compound  space group  system  theory  remark  result  measured
SnTe2  I-42d  -  PBE+D3  -  theoretical minimum vertical band gap 0.559 eV  -
GeSb2S4  R3m  -  vdW-DF-C09  -  average volume per atom 23 Å3/atom  -
Al4PSbAs2  I-4  +2.4% biaxial strain in the (110) plane, other dimensions held  RPBE  -  theoretical E_g 1.1 eV  -
GeSi5N8  Pm  +1% biaxial strain in the (001) plane  MACE-MPA-0+D3(BJ) (machine-learned potential)  -  average volume per atom 11 Å3/atom  -
NaBiTi2O6  P4mm  -  DFT-HSE06  -  theoretical E_g 4.1 eV  NaBiTi2O6 (alloy, R3c): band gap = 3.26 eV (diffuse reflectance)
Cr5P4I4  P3m1  +3% biaxial strain in the (0001) plane, other dimensions held  DFT-PBEsol  -  avg. NN distance r_NN 2.476 angstrom; distance from chromium to the closest atom in its first coordination shell 2.330 angstrom; maximum first-shell bond length around chromium 2.766 angstrom  -
tantalum vanadium oxide (TaVO5)  P21/m  +2.4% biaxial strain in the (001) plane  DFT-PBE  -  hole effective mass m_h* harmonically averaged over directions 2.310 m0; E(ε) − E(0) 7.684 meV/atom; average in-plane stress (σ_xx + σ_yy)/2 (tensile > 0) 3.723 GPa  -
wurtzite AlAs  P63mc  -  DFT-PBEsol  -  wavenumber of the lowest-lying optical phonon at the Brillouin zone centre (negative if imaginary) 67.10 cm⁻¹; average high-frequency dielectric constant 9.531; directionally averaged long-wavelength refractive index 3.087  AlAs (F-43m): electronic permittivity = 8.16; AlAs (zincblende, F-43m): refractive index = 3.178 (at 573 nm)
cobalt palladium silicide (Co3PdSi4)  R3  -  SevenNet-l3i5 (machine-learned potential)  -  elastic modulus C44 45.37 GPa; ν (Hill average) 0.391; polycrystalline P-wave velocity 6.375 km s⁻¹; aggregate shear-wave velocity V_S 2.697 km s⁻¹; θ_D from elastic constants 399.3 K  -
sodium beryllium arsenide (NaBeAs)  P63/mmc  -  DFT-PBEsol  -  formation energy per atom -0.4 eV per atom  -
indium aluminum arsenide (InAl3As4)  Cm  +2% uniaxial strain along [001]  DFT-HSE06  -  theoretical minimum vertical band gap 1.937 eV  -
yttrium tantalum oxide (YTaO4)  P-4m2  at 4.5 GPa  CHGNet 0.3.0 (machine-learned potential)  -  average volume per atom 11 Å3/atom  YTaO4 (P2/c) at ambient pressure: volume = 12.22 Å³/atom (diffraction)
Ga5ScN6  R3  on the lattice of Ga5AlN6  DFT-HSE06  -  theoretical minimum vertical band gap 3.937 eV  -
sodium tantalum sulfide (Na3TaS4)  P-43m  -  DFT-PBEsol  -  average high-frequency dielectric constant 2.320; directionally averaged long-wavelength refractive index 1.523; Δn (n_e − n_o) 0.000  -
MnFeCu3Ni3 intermetallic  P-4m2  -  PET-OMat-S (machine-learned potential)  -  bulk modulus K 152 GPa  -
ilmenite-type MnGeO3  R-3  +1% uniaxial strain along [0001]  PET-OMat-S (machine-learned potential)  -  E(ε) − E(0) 0.681 meV/atom; uniaxial stress (tension positive) 1.997 GPa  -
gallium aluminum nitride (Ga3AlN4)  P3m1  -  DFT-PBEsol  -  hole effective mass m_h* harmonically averaged over directions 0.541 m0  -
SnO2  P6222  -  rev-vdW-DF2  -  conduction-band effective mass 0.35 m0  SnO2 (rutile, P42/mnm): electron mass = 0.24 m_e
GeSiN2O  Cm  -3% uniaxial strain along [010]  DFT-PBE  doubtful  hole effective mass m_h* harmonically averaged over directions 2.918 m0  -
anatase TiO2  I41/amd  -  DFT (LDA)  -  theoretical E_g 2.0 eV  band gap = 3.3 eV (anatase, powder, UV-vis diffuse reflectance)
magnesium zinc oxide (MgZn2O3)  P63mc  at 3 GPa  PET-OMat-S (machine-learned potential)  -  average volume per atom 12 Å3/atom  -
2H-ScCuO2  -  -1.2% biaxial strain in the (10-10) plane  PET-OMat-S+D3(BJ) (machine-learned potential)  without LO-TO splitting  ω_max(Γ) 765 cm⁻¹  -
tungsten molybdenum oxide (W2MoO9)  Cmmm  -2% uniaxial strain along [100]  DFT-PBE  doubtful: the gap is so narrow that the bands may be inverted  conduction-band effective mass 0.23 m0  -
TiNb3Ru8Al4  R-3m  +2.4% biaxial strain in the (0001) plane  MS2  -  average volume per atom 15 Å3/atom  -
CdS  -  sheet  HSE06@PBE  -  theoretical E_g 1.7 eV  -
InGa3Se4  P3m1  -  PBEsol+D3  -  conduction-band effective mass 0.09 m0  -
α-cristobalite-like CO2  -  -  DFT-PBE  -  bulk modulus K 127 GPa  CO2 (I, Pa-3): bulk modulus = 6.1 GPa
InGaNSb  Pmm2  -  PBEsol+D3(BJ)  -  average volume per atom 20 Å3/atom  -
Cd3S2Se  P3m1  -  Stillinger-Weber (force field)  -  average volume per atom 26 Å3/atom  -
10H-ZnS  P63mc  +1.6% biaxial strain in the (0001) plane, other dimensions held  MACE-MPA-0 (machine-learned potential)  -  E(ε) − E(0) 5.344 meV/atom; average in-plane stress (σ_xx + σ_yy)/2 (tensile > 0) 2.536 GPa  -
gold silver oxide (AuAgO)  F-43m  -  DFT-PBE  -  DOS near E_F (about ±0.2 eV) 0.968 states/eV per atom; mean Fermi velocity ⟨v_F⟩ 1.405 10⁵ m/s  -
ScMoGa2 intermetallic  Pmm2  -1% biaxial strain in the (001) plane  SCAN  -  average volume per atom 17 Å3/atom  -